orthorhombic K₃TlP₂O₇ (C222₁, #20)
functional: r²SCAN
volume: 16.9 Å³ per atom

cubic MgInGaSn (F4̄3m, #216)
functional: r²SCAN
volume: 23.3 Å³ per atom

rhombohedral RbAsPo₂ (R3̄m, #166)
functional: r²SCAN+rVV10
volume: 36.0 Å³ per atom

monoclinic LaAuS₂ (P2₁/m, #11)
functional: r²SCAN+rVV10
volume: 27.6 Å³ per atom

C14H13NO4 (Pc)
functional: r²SCAN+rVV10
volume: 9.1 Å³ per atom

CaY2Al9 (R-3m)
functional: r²SCAN
volume: 19.8 Å³ per atom

LaPdScSe3 (P21/m)
functional: r²SCAN
volume: 22.7 Å³ per atom

Ba2PbUO6 (Fm-3m)
functional: r²SCAN
volume: 18.0 Å³ per atom

monoclinic Mn₄CrO₈ (C2/m, #12)
functional: r²SCAN+U
volume: 11.4 Å³ per atom

Na2BaNp2O7 (I4/mmm)
functional: r²SCAN
volume: 15.6 Å³ per atom

monoclinic CoTiSe₄ (P2/m, #10)
functional: r²SCAN+rVV10
volume: 20.4 Å³ per atom

γ′-Ni₄N
functional: r²SCAN
volume: 10.1 Å³ per atom

monoclinic Ba₃Zn₄Ga₂ (C2/m, #12)
functional: r²SCAN
volume: 28.6 Å³ per atom

orthorhombic AlAsTe (Pca2₁, #29)
functional: r²SCAN
volume: 23.1 Å³ per atom

trigonal ZnPtF₆ (P3̄1c, #163)
functional: r²SCAN
volume: 12.1 Å³ per atom
experiment: ZnPtF6 (R-3): volume = 12.37 Å³/atom (diffraction)

PtIr5S8 (F-43m)
functional: r²SCAN
volume: 17.1 Å³ per atom

Y3RhIr2ZnSn2 (Amm2)
functional: r²SCAN
volume: 20.4 Å³ per atom

Ag6ClF5 (C2/m)
functional: r²SCAN
volume: 15.4 Å³ per atom

trigonal YInTe₂ (P3m1, #156)
functional: r²SCAN+rVV10
volume: 37.2 Å³ per atom

cubic ZrTaW₄ (F4̄3m, #216)
functional: r²SCAN
volume: 17.9 Å³ per atom

tetragonal CeOsGe₃ (I4mm, #107)
functional: r²SCAN
volume: 19.8 Å³ per atom

orthorhombic La₂Zn₃Ge₆ (Cmcm, #63)
functional: r²SCAN
volume: 20.4 Å³ per atom
experiment: volume = 20.20 Å³/atom (293 K, diffraction)

triclinic Tl₂FeSnCl₆ (P1̄, #2)
functional: r²SCAN+U+rVV10
volume: 27.2 Å³ per atom

orthorhombic La₆AlSi₂ (Immm, #71)
functional: r²SCAN
volume: 30.8 Å³ per atom